| crystal | space group | theory | result | measured |
|---|---|---|---|---|
| Y2Cu6Be9Al2 intermetallic | R-3m, #166 | DFT (PBE) | computed band gap 0.00 eV | - |
| Lu(OH)Cl2 | C2/m, #12 | r2SCAN+D4 | density 4.06 g/cm³; energy above competing phases 49 meV/atom | - |
| UAu2Cd2 intermetallic | I4/mmm, #139 | DFT (PBE) | largest atomic moment 2.58 μB; magnetisation 0.00 T; size of the spin polarisation at Fermi level 0.0 %; lead of parallel spins over the best other order -11.5 meV per magnetic atom | - |
| BiAlO3 (bismuth aluminum oxide) | Cm, #8 | optB86b-vdW | volume 11.9 Å³/atom | - |
| Ba2Sr(PO4)2 | R3m | r2SCAN+rVV10 | volume 13.9 Å³/atom | - |
| KIO3 | R3c, #161 | HSE06 hybrid DFT | magnetic moment 0.00 μB/atom | - |
| SnClF | Pnma, #62 | HSE06+D3 | volume 22.0 Å³/atom | volume 22.59 Å³/atom (diffraction) |
| NaAuF4 (sodium gold fluoride) | I4/mcm, #140 | DFT (PBE) | density 5.46 g/cm³; energy above competing phases -80 meV/atom; cohesive energy 3.20 eV/atom | density 5.88 g/cm³ (KBrF4 type, powder, X-ray density) |
| AlOsO4 | P2/c | r2SCAN meta-GGA | volume 9.7 Å³/atom | - |
| AgCl6 (silver chloride) | R-3, #148 | DFT (PBE) | computed band gap 0.00 eV | - |
| ScVRu2 intermetallic | Fm-3m, #225 | r2SCAN meta-GGA | shear modulus 94.6 GPa; Young's modulus 247 GPa | - |
| Be5Co3O8 | C2 | r2SCAN+U | largest atomic moment 2.41 μB; magnetisation 0.00 T; lead of parallel spins over the best other order -83 meV per magnetic atom | - |